| Compound | Space group | System | Functional | Remark | Result | experimental value |
|---|---|---|---|---|---|---|
| Li$_{2}$PtIn | F-43m, No. 216 | - | DFT-LDA | - | DOS within ~0.2 eV of E$_{F}$ 0.342 states/eV per atom; mean Fermi velocity ⟨v$_{F}$⟩ 8.967 10⁵ m/s | - |
| FeMn$_{2}$Ni | P4/mmm, No. 123 | - | PET-OMat-S (machine-learned potential) | not the ground state | E$_{form}$ 0.00 eV atom⁻¹ | - |
| VMo4 | Fmmm | - | DFT (PBEsol) | - | DOS within ~0.2 eV of E$_{F}$ 0.554 states/eV per atom | - |
| KYSn2O6 | Amm2 | started as Cm | DFT-LDA | doubtful: it includes the strain energy of another functional's geometry | ΔE relative to Amm2 0.01 meV/atom | - |
| LuCuNBr | P3m1, No. 156 | with the lattice vectors of LuCuNI | r2SCAN meta-GGA | - | theoretical energy band gap 1.99 eV | - |
| CoAuCuIn | F-43m, No. 216 | - | DFT-LDA | - | mass per unit volume 12.81 g/cm^3; mean nearest-neighbour (NN) spacing 2.634 Å; a-axis lattice constant 6.083 Å; ⟨d$_{NN}$⟩ (Au site, 8-fold coordination) 2.634 Å | - |
| SnSi$_{7}$ | P-43m, No. 215 | +1% biaxial (001) strain at constant perpendicular cell length | DFT (PBE) | - | lowest zone-center optical phonon frequency (negative if imaginary) 100.5 cm-1 | - |
| cubic perovskite LiSrH$_{3}$ | - | - | DFT (PBEsol) | - | lowest zone-center optical phonon frequency (negative if imaginary) 298.7 cm-1 | - |
| LuFeCrO4 | R3m | - | DFT (PBE) | - | a-axis lattice constant 3.439 Å; c-axis lattice parameter 25.18 Å; mass per unit volume 6.700 g/cm^3; mean nearest-neighbour (NN) spacing 2.016 Å; shortest O–X distance (X in the first shell) 1.967 Å; first-shell O bond distance (max.) 2.047 Å | - |
| InGaSSe | P3m1 | - | PBE+D3(BJ) | - | cell volume per atom 25.4 Å³/atom | - |
| α-Fe$_{2}$O$_{3}$ | - | +3% isotropic strain within the (0001) plane | rSCAN | - | total magnetic moment per atom 0.00 Bohr magnetons per atom | unstrained Fe2O3 (α (hematite), R-3c): saturation moment per atom = 0.002 μB (in a saturating field, along perpendicular to [111], weak ferromagnetic moment of canted antiferromagnet) |
| Pb$_{2}$HfZrO$_{6}$ | I4mm, No. 107 | - | r2SCAN meta-GGA | - | theoretical energy band gap 2.65 eV | - |
| palmierite-type Ba$_{3}$Nb$_{2}$O$_{8}$ | R-3m, No. 166 | under uniaxial strain of +1.5% in the [1-100] direction | r2SCAN meta-GGA | - | strain-induced change in total energy 0.685 meV/atom; axial stress under uniaxial loading (tensile positive) 1.014 GPa | - |
| rock-salt GaN | Fm-3m | +0.8% uniaxial strain along [111] | DFT-LDA | - | cell volume per atom 9.2 Å³/atom | unstrained GaN (P63mc): volume = 11.52 Å³/atom (diffraction) |
| ZrTiS$_{2}$Se$_{2}$ | P3m1, No. 156 | -2% isotropic strain within the (0001) plane | optB88-vdW | - | cell volume per atom 22.0 Å³/atom | - |
| NbTi$_{3}$O$_{8}$ | Pmm2, No. 25 | +2.4% isotropic strain within the (010) plane | DFT (PBE) | - | cell volume per atom 18.2 Å³/atom | - |